orthorhombic NiCdGa4Bi4 (C222, no. 21) was studied in GGA-PBE, where its mean density of states in a window of roughly ±0.2 eV centred on E_F equals 0.511 states/eV per atom.
YFe3 (R-3m) (+0.75% uniaxial strain along [0001]) was studied in CHGNet 0.3.0 (machine-learned potential), where its mean atomic volume equals 15 A^3/atom.
orthorhombic ordered Cd0.25Zn0.75O (Amm2, no. 38) (under biaxial strain of +3% in the (001) plane) was studied in SevenNet-l3i5+D3(BJ) (machine-learned potential), where its mean atomic volume equals 13 A^3/atom.
Within GGA-PBEsol, BAl3Sb4 (Pmm2) (at 4.5 GPa) is found to have a unit-cell parameter a of 3.457 Å, a lattice constant b of 5.344 Å, a c-axis length of 9.522 Å, a density of 5.464 g/cm^3, a mean nearest-neighbor separation of 2.508 Å and a distance from antimony to the closest atom in its first coordination shell of 2.251 Å.
Within rigid-ion Morse (force field), normal spinel magnesium orthotitanate (Fd-3m, no. 227) (under 10 GPa) is found to have a mean atomic volume of 10 A^3/atom.
Within rev-vdW-DF2, rhombohedral ordered Zn0.75Hg0.25Te (R3m, no. 160) is found to have a mean atomic volume of 31 A^3/atom.
When unstrained YAlO3 (P63/mmc) is measured, the volume is 12.34 Å³/atom (diffraction). orthorhombic YAlO3 (yttrium orthoaluminate) (Imma, no. 74) (-1.5% [100] uniaxial strain) was studied in r²SCAN, where its mean atomic volume equals 10 A^3/atom.
Within RPBE, monoclinic ordered Hf0.25Ti0.75O2 (P2/m, no. 10) ((001) in-plane biaxial strain of +2.4%, no out-of-plane cell relaxation) is found to have a computed E_gap of 1.8 eV.